First-principles data

LuAlO$_3$ (space group #160) (-1% biaxial strain in the (0001) plane) was studied in PBE0@PBE, where its calculated minimum direct band gap equals 6.284 eV.
SbVSe4 (space group P-6m2) (+3% biaxial strain in the (11-20) plane) was studied in PBE+D3(BJ), where its density of electronic states g(E) within roughly 0.2 eV on either side of the Fermi level equals 0.387 states/eV per atom, its near-E$_F$ spin polarization equals -10.91 %, its highest spin moment of any atom equals 0.999 Bohr magnetons, its strain energy per atom equals 8.911 meV per atom and its average in-plane stress (tensile positive) equals 2.039 GPa.
MnZrO$_3$ (space group #148) was studied in WC, where its net magnetic moment μ equals 0.0 Bohr magnetons per atom.
SnO2 (space group P42/mnm) (on the lattice of WO2) was studied in DFT (PBEsol), where its lowest zone-centre optic mode frequency (negative when imaginary) equals -91.06 1/cm.
Within DFT (PBEsol), FePd (space group #166) is found to have an a of 2.672 Å, a lattice parameter c of 12.86 Å, a density of 10.16 g cm⁻³, an average nearest-neighbor distance ⟨d$_{NN}$⟩ of 2.641 Å and a d$_{min}$(Pd–any atom) of 2.641 Å.
beta-SiC was studied in GLLB-SC (remark: doubtful: the result may have an error that comes from the set-up or the analysis), where its effective mass of electrons equals 0.30 mₑ. When SiC (F-43m) is measured, the electron mass is 0.31 m_e (zincblende).
Within revPBE, LiMgAuSn (space group #216) is found to have a V/N of 19 A^3/atom. As measured, it has a volume of 16.89 Å³/atom (diffraction).
Within DFT (LDA), a sheet of GeTaVS6 (+6% uniaxial strain in its plane, at right angles to a shortest lattice vector) is found to have a strain energy per atom of 24.82 meV per atom and a uniaxial stress as force per unit width (positive for tension) of 3.841 N/m.